{"formula": "trigonal InAlAs2", "sg": "No. 156", "case": "biaxially strained by -3% in the (11-20) plane", "xc": "HSE06", "lattice constant a [Å]": 4.084, "lattice constant c [Å]": 6.633, "density [g/cm³]": 4.927, "mean distance to the nearest neighbour [Å]": 2.463, "shortest distance from As to its first shell of neighbours [Å]": 2.415, "longest distance from As to its first shell of neighbours [Å]": 2.595}
{"formula": "monoclinic C2H6Se6", "sg": "No. 14", "case": "-1.5% [010] uniaxial strain", "xc": "HSE06+D3", "lattice constant a [Å]": 9.433, "lattice constant b [Å]": 4.270, "lattice constant c [Å]": 15.41, "density [g/cm³]": 2.916, "mean distance to the nearest neighbour [Å]": 1.517, "shortest distance from C to its first shell of neighbours [Å]": 1.463}
{"formula": "α-cadmium(II) sulfate", "xc": "PBEsol", "lattice constant a [Å]": 6.544, "lattice constant b [Å]": 4.726, "lattice constant c [Å]": 4.759, "density [g/cm³]": 4.705, "mean distance to the nearest neighbour [Å]": 1.611, "measured": "a = 6.558, b = 4.698, c = 4.719 Å (diffraction, on the paper's own axes), density 4.691 g/cm³ (given as specific gravity)"}
{"formula": "monoclinic TiSeS4", "sg": "No. 10", "case": "biaxially strained by -3.6% in the (100) plane", "xc": "HSE06+D3", "lattice constant a [Å]": 5.931, "lattice constant b [Å]": 3.323, "lattice constant c [Å]": 5.863, "density [g/cm³]": 3.665, "mean distance to the nearest neighbour [Å]": 2.392, "shortest distance from Se to its first shell of neighbours [Å]": 2.414}
{"formula": "orthorhombic KNaTa2O6", "sg": "No. 38", "case": "biaxially strained by +3% in the (100) plane", "xc": "PBEsol", "lattice constant a [Å]": 7.820, "lattice constant b [Å]": 5.783, "lattice constant c [Å]": 5.783, "density [g/cm³]": 6.604, "mean distance to the nearest neighbour [Å]": 2.065, "shortest distance from K to its first shell of neighbours [Å]": 2.752}
{"formula": "orthorhombic V2MoSn", "sg": "No. 40", "case": "biaxially strained by -0.75% in the (010) plane", "xc": "r2SCAN", "lattice constant a [Å]": 4.943, "lattice constant b [Å]": 7.091, "lattice constant c [Å]": 7.032, "density [g/cm³]": 8.531, "mean distance to the nearest neighbour [Å]": 2.548, "shortest distance from Sn to its first shell of neighbours [Å]": 2.743}
{"formula": "C14H18Ag2Cl4N2", "sg": "C2/m", "case": "+1.5% biaxial strain in the (001) plane", "xc": "HSE06+D3", "lattice constant a [Å]": 18.02, "lattice constant b [Å]": 6.904, "lattice constant c [Å]": 8.086, "density [g/cm³]": 2.010, "mean distance to the nearest neighbour [Å]": 1.303, "shortest distance from N to its first shell of neighbours [Å]": 1.345}
{"formula": "TiNiPtCu", "sg": "Pmmm", "case": "at 6 GPa", "xc": "r2SCAN", "lattice constant a [Å]": 3.614, "lattice constant b [Å]": 3.682, "lattice constant c [Å]": 3.838, "density [g/cm³]": 11.87, "mean distance to the nearest neighbour [Å]": 2.580, "mean distance from the Ni site to its 12 nearest neighbours [Å]": 2.625}
{"formula": "Nb3TaVN5", "sg": "Cm", "xc": "r2SCAN", "lattice constant a [Å]": 7.593, "lattice constant b [Å]": 2.920, "lattice constant c [Å]": 9.880, "density [g/cm³]": 9.239, "mean distance to the nearest neighbour [Å]": 2.165, "β of the conventional cell [°]": 107.7}
{"formula": "C28H14O6", "sg": "P21/c", "case": "at 2 GPa", "xc": "r²SCAN+D3(BJ)", "lattice constant a [Å]": 6.739, "lattice constant b [Å]": 7.453, "lattice constant c [Å]": 17.10, "density [g/cm³]": 1.764, "mean distance to the nearest neighbour [Å]": 1.178, "shortest distance from C to its first shell of neighbours [Å]": 1.078}
{"formula": "1T-hafnium ditelluride", "sg": "No. 164", "case": "+1.6% [11-20] uniaxial strain", "xc": "r²SCAN+D3(BJ)", "lattice constant a [Å]": 3.975, "lattice constant c [Å]": 6.731, "density [g/cm³]": 7.748, "mean distance to the nearest neighbour [Å]": 2.875, "shortest distance from Te to its first shell of neighbours [Å]": 2.875, "longest distance from Te to its first shell of neighbours [Å]": 2.887, "measured": "unstrained HfTe2 (1T, P-3m1): a = 3.95, c = 6.69 Å"}
{"formula": "tetragonal HgAl2Po4", "sg": "No. 82", "case": "biaxially strained by +3% in the (001) plane", "xc": "HSE06", "lattice constant a [Å]": 6.575, "lattice constant c [Å]": 11.81, "density [g/cm³]": 7.093, "mean distance to the nearest neighbour [Å]": 2.772, "shortest distance from Hg to its first shell of neighbours [Å]": 2.965, "longest distance from Hg to its first shell of neighbours [Å]": 2.965}
{"formula": "Nb3TeI7", "sg": "P3m1", "case": "-1.6% uniaxial strain along [11-20]", "xc": "r²SCAN+D3(BJ)", "lattice constant a [Å]": 7.659, "lattice constant c [Å]": 6.968, "density [g/cm³]": 6.136, "mean distance to the nearest neighbour [Å]": 2.800, "shortest distance from Nb to its first shell of neighbours [Å]": 2.705, "longest distance from Nb to its first shell of neighbours [Å]": 3.060}
{"formula": "trigonal CoNi2CuSn4", "sg": "No. 156", "xc": "r2SCAN", "lattice constant a [Å]": 3.980, "lattice constant c [Å]": 10.08, "density [g/cm³]": 8.584, "mean distance to the nearest neighbour [Å]": 2.552, "shortest distance from Ni to its first shell of neighbours [Å]": 2.505, "longest distance from Ni to its first shell of neighbours [Å]": 2.627}
{"formula": "tetragonal Mn2FePtPd2", "sg": "No. 99", "case": "+3% [110] uniaxial strain", "xc": "r2SCAN", "remark": "not the ground state", "lattice constant a [Å]": 2.926, "lattice constant c [Å]": 10.38, "density [g/cm³]": 10.72, "mean distance to the nearest neighbour [Å]": 2.658, "shortest distance from Fe to its first shell of neighbours [Å]": 2.619, "longest distance from Fe to its first shell of neighbours [Å]": 2.926}
{"formula": "tetragonal TaRuCo2", "sg": "No. 139", "case": "biaxially strained by -0.8% in the (001) plane", "xc": "r2SCAN", "lattice constant a [Å]": 3.677, "lattice constant c [Å]": 7.468, "density [g/cm³]": 13.15, "mean distance to the nearest neighbour [Å]": 2.600, "shortest distance from Ru to its first shell of neighbours [Å]": 2.600, "longest distance from Ru to its first shell of neighbours [Å]": 2.620}
{"formula": "monoclinic Cs2H2Te", "sg": "No. 15", "case": "biaxially strained by +2% in the (010) plane", "xc": "HSE06", "lattice constant a [Å]": 11.33, "lattice constant b [Å]": 6.146, "lattice constant c [Å]": 11.20, "density [g/cm³]": 3.598, "mean distance to the nearest neighbour [Å]": 2.539, "shortest distance from Cs to its first shell of neighbours [Å]": 3.669}
{"formula": "triclinic C28H24N2O4S4", "sg": "No. 2", "case": "under an applied pressure of 2 GPa", "xc": "r²SCAN+D3(BJ)", "lattice constant a [Å]": 4.525, "lattice constant b [Å]": 10.65, "lattice constant c [Å]": 12.25, "density [g/cm³]": 1.713, "mean distance to the nearest neighbour [Å]": 1.201, "shortest distance from C to its first shell of neighbours [Å]": 1.078}
{"formula": "monoclinic BaCa4Te3Se2", "sg": "No. 8", "case": "biaxially strained by -1.2% in the (010) plane", "xc": "HSE06", "lattice constant a [Å]": 14.74, "lattice constant b [Å]": 4.506, "lattice constant c [Å]": 10.89, "density [g/cm³]": 4.419, "mean distance to the nearest neighbour [Å]": 3.072, "shortest distance from Se to its first shell of neighbours [Å]": 3.001}
{"formula": "triclinic Sb6SeS5", "sg": "No. 1", "case": "under an applied pressure of 2 GPa", "xc": "r²SCAN+D3(BJ)", "lattice constant a [Å]": 5.497, "lattice constant b [Å]": 7.295, "lattice constant c [Å]": 8.534, "density [g/cm³]": 5.282, "mean distance to the nearest neighbour [Å]": 2.539, "shortest distance from Se to its first shell of neighbours [Å]": 2.658}
{"formula": "orthorhombic Lu2Cu2SrPbS6", "sg": "No. 38", "case": "+1.5% [100] uniaxial strain", "xc": "HSE06", "lattice constant a [Å]": 10.21, "lattice constant b [Å]": 3.891, "lattice constant c [Å]": 12.92, "density [g/cm³]": 6.241, "mean distance to the nearest neighbour [Å]": 2.506, "shortest distance from Sr to its first shell of neighbours [Å]": 2.972}
{"formula": "orthorhombic Mo3CAs", "sg": "No. 63", "case": "biaxially strained by +1% in the (001) plane", "xc": "r2SCAN", "lattice constant a [Å]": 3.163, "lattice constant b [Å]": 11.05, "lattice constant c [Å]": 7.900, "density [g/cm³]": 9.016, "mean distance to the nearest neighbour [Å]": 2.195, "shortest distance from Mo to its first shell of neighbours [Å]": 2.046}
{"formula": "perfluoronaphthalene (C10F8)", "case": "under an applied pressure of 0.5 GPa", "xc": "r²SCAN+D3(BJ)", "lattice constant a [Å]": 8.727, "lattice constant b [Å]": 6.095, "density [g/cm³]": 2.176, "mean distance to the nearest neighbour [Å]": 1.339, "shortest distance from F to its first shell of neighbours [Å]": 1.324, "longest distance from F to its first shell of neighbours [Å]": 1.335}
{"formula": "tetragonal WIr2Co", "sg": "No. 139", "case": "moments aligned in the same direction", "xc": "PBEsol", "lattice constant a [Å]": 3.812, "lattice constant c [Å]": 7.464, "density [g/cm³]": 19.20, "mean distance to the nearest neighbour [Å]": 2.667}